Calculated properties

HSE06 predicts that a slab model of the (010) surface of Hf2S3 (roughly 11 Å in thickness, outermost S sites occupied by O) has a computed band gap E_g of 0.00 eV. BEEF-vdW gives the (100) face of Y2Ni2Cu3 in C2/m (film thickness 4.4 Å) a computed band gap E_g of 0.00 eV. SOGGA gives Sc8Pd4AgHgIn2 in P2/m a computed band gap E_g of 0.00 eV. In experiments on MgMoO4 (C2/m), the optical gap is 4.97 eV (the energy at which the edge's Urbach tails converge, from 100 to 500 K, by optical absorption, on a single crystal). HSE06 predicts that the (110) face of wolframite-type magnesium molybdate in P2/c (film thickness 10.9 Å) has a computed band gap E_g of 4.27 eV. HSE06 predicts that a slab model of the (001) surface of ZrNb2Mo2 (roughly 9 angstroms thick, using the ordered phase's crystallographic axes, outermost molybdenum atoms replaced by chromium) has a computed band gap E_g of 0.00 eV. Experimentally, bulk UB2C (β, rhombohedral, R-3m) has a band gap of 0 eV (a metal, no gap). HSE06 predicts that the (001) face of UB2C in Pmma (film thickness 4.1 Å) has a computed band gap E_g of 0.00 eV. HSE06 gives MgHfN2 in Fdd2 a computed band gap E_g of 3.61 eV. HSE06 gives TiMo8 in I4/mmm a computed band gap E_g of 0.00 eV. HISS predicts that CdAlBiTe in Cm has a computed band gap E_g of 0.96 eV. vdW-DF3-opt1 gives Sr3Cu2Ge3 in Cmcm a computed band gap E_g of 0.00 eV. HSE06 gives the (010) face of CaZr5N6 in C2/m (film thickness 9.7 Å) a computed band gap E_g of 0.00 eV. HSE06 gives CaPbTeS in P4/mmm a computed band gap E_g of 1.20 eV. HSE12 gives the (100) face of YInSe3 in P2_1/m (film thickness 7.0 Å) a computed band gap E_g of 3.09 eV. DD-RSH-CAM predicts that FrCsKNbO4 in I-4 has a computed band gap E_g of 7.08 eV. r2SCAN+D3(BJ)-ATM gives InGaSe3 in Cc a computed band gap E_g of 1.32 eV. HSE06 predicts that the (110) face of Ti3RhZn2 in P4mm (film thickness 8.8 Å) has a computed band gap E_g of 0.00 eV. HISS gives ordered KNa1.5Li0.5NiO2 in C222 (remark: doubtful) a computed band gap E_g of 3.75 eV. HSE12 predicts that MnN in I4/m has a computed band gap E_g of 0.00 eV. GAM predicts that the (110) surface of LiBaGaP2 in C2/m (7.6 Å film) has a computed band gap E_g of 1.05 eV. rev-vdW-DF2 gives the (100) face of ZrPt7Ge2 in I4/mmm (film thickness 8.0 Å) a computed band gap E_g of 0.00 eV. LDA gives Ru3Ir in P-6m2 a computed band gap E_g of 0.00 eV. LDA predicts that a two-dimensional structure of HfTaSe2Te2 in P2/m (thickness 1 layer) has a computed band gap E_g of 0.00 eV. HSE06 predicts that the (111) face of Y2FeGa6 in Fm-3m (film thickness 9.9 Å) has a computed band gap E_g of 0.00 eV. PBEsol gives Heusler TiFe2Al a computed band gap E_g of 0.00 eV.